{"formula": "Ga2TeSe", "sg": "P-3m1", "xc": "PBEsol", "calculated smallest direct gap [eV]": 0.304, "lab value": "GaTe0.5Se0.5 (alloy, monoclinic, C2/m): band gap 1.8 eV (nanostructure, photoluminescence)"}
{"formula": "Sc2InGaO6", "sg": "R3", "xc": "GW (G0W0@PBE)", "calculated smallest direct gap [eV]": 4.947}
{"formula": "ordered Mg0.25Zn0.75O", "sg": "P3m1", "xc": "HSE06@PBE", "calculated smallest direct gap [eV]": 3.088, "lab value": "Mg0.25Zn0.75O (alloy, P63mc): band gap 3.83 eV (film, optical absorption)"}
{"formula": "SnPbSi2O8", "sg": "Imm2", "xc": "mBJ", "calculated smallest direct gap [eV]": 2.807}
{"formula": "Pb3HfZrTiO9", "sg": "P3m1", "case": "(0001) plane strained biaxially by +1%", "xc": "PBE0", "calculated smallest direct gap [eV]": 4.801}
{"formula": "α-gallium mononitride", "case": "under +1.8% shear between [0001] and [11-20]", "xc": "HSE06@PBE", "calculated smallest direct gap [eV]": 2.883, "lab value": "unstrained GaN (2H, P63mc): band gap 3.4 eV"}
{"formula": "w-boron nitride", "case": "uniaxial [0001] strain of +1.5%", "xc": "HSE06@PBE", "calculated smallest direct gap [eV]": 9.885, "lab value": "BN (hexagonal layered, P63/mmc): smallest direct gap 6.36 eV (film, 300 K, photocurrent excitation spectroscopy)"}
{"formula": "dicopper sulfide", "sg": "P43212", "case": "uniaxial [110] strain of -1%", "xc": "LDA", "calculated smallest direct gap [eV]": 0.980, "lab value": "Cu2S (monoclinic low chalcocite, P21/c): smallest direct gap 1.28 eV (nanostructure, film, UV-visible reflectance)"}